First-principles data

tetragonal Co2Ti2SbAs (P-4m2) by MACE-MPA-0+D3(BJ) (machine-learned potential) -> average volume per atom 15.5 Å3/atom
monoclinic GaInSe2 (Cm) by PBE+D3(BJ) -> average volume per atom 27.0 Å3/atom
spinel Al2MgS4 by PET-OMAD-S (machine-learned potential) -> average volume per atom 18.7 Å3/atom [lab value: Al2MgS4 (Pnma): volume 19.10 Å³/atom (diffraction)]
Cs6TeSF2 (Fm-3m) by PBE -> average volume per atom 39.5 Å3/atom
rhombohedral VGaC2 (R3m) by PBEsol -> average volume per atom 12.1 Å3/atom
monoclinic Sn2PbBaF8 (C2/m) by rev-vdW-DF2 -> average volume per atom 19.0 Å3/atom
rhombohedral V2InTlO6 (R3) by PBEsol+U -> average volume per atom 22.2 Å3/atom
CsRbZrF6 (P-3m1) by vdW-DF -> average volume per atom 20.1 Å3/atom
tetragonal CuZrSi2 (P4/nmm) by PBEsol -> average volume per atom 15.1 Å3/atom
hexagonal CuCo (P-6m2) by PBE -> average volume per atom 11.5 Å3/atom
rhombohedral AlInPSb (R3m) by PBE -> average volume per atom 28.2 Å3/atom
In (Fm-3m) by LDA -> average volume per atom 24.6 Å3/atom [lab value: In (I4/mmm): volume 26.14 Å³/atom (diffraction)]
trigonal BiInAuNi2 (P3m1) by SevenNet-0 (machine-learned potential) -> average volume per atom 18.9 Å3/atom
zincblende HgSe by PET-MAD-S 1.6+D3(BJ) (machine-learned potential) -> average volume per atom 29.3 Å3/atom [lab value: volume 28.15 Å³/atom (diffraction)]
rhombohedral GeSb2Te4 (R3m) by rev-vdW-DF2 -> average volume per atom 32.4 Å3/atom
monoclinic PbSi3CGe3 (Cm) by PBEsol -> average volume per atom 19.8 Å3/atom
tetragonal CdMgS2 (P4/mmm) by SevenNet-l3i5 (machine-learned potential) -> average volume per atom 19.6 Å3/atom
monoclinic BiBaO3 (C2/m) by MS2 -> average volume per atom 16.6 Å3/atom [lab value: volume 16.42 Å³/atom (diffraction)]
monoclinic SnNbS4 (P2/m) by optB88-vdW -> average volume per atom 22.5 Å3/atom
monoclinic CuNi5 (Cm) by PBE -> average volume per atom 11.1 Å3/atom
monoclinic ZrO2 (P21/c) by PBEsol -> average volume per atom 11.6 Å3/atom [lab value: volume 11.88 Å³/atom (diffraction)]
rhombohedral BiKO3 (R-3) by PBEsol+D3 -> average volume per atom 17.3 Å3/atom
Al2GeSiO7 (Cm) by SevenNet-0+D3(BJ) (machine-learned potential) -> average volume per atom 10.6 Å3/atom
TiNbC2 (R-3m) by PET-MAD-S 1.6 (machine-learned potential) -> average volume per atom 10.7 Å3/atom
W3MoTe7Se (Pm) by PBE+D3(BJ) -> average volume per atom 23.8 Å3/atom
TiSnSi2O8 (P3m1) by PBEsol -> average volume per atom 21.4 Å3/atom
orthorhombic Nb2TiZrB8 (Cmmm) by r2SCAN -> average volume per atom 9.3 Å3/atom
monoclinic Al3GaInP2As3 (Cm) by GFN1-xTB (tight binding) -> average volume per atom 22.5 Å3/atom
Al3InGa4As8 (P3m1) by PBE -> average volume per atom 24.3 Å3/atom
orthorhombic CaSrAsH (Pmmm) by PBE -> average volume per atom 24.8 Å3/atom
ZrTi2N3 (Immm) by PET-MAD-S 1.6 (machine-learned potential) -> average volume per atom 10.5 Å3/atom
orthorhombic SnPbS2 (Amm2) by PET-OMat-S (machine-learned potential) -> average volume per atom 26.2 Å3/atom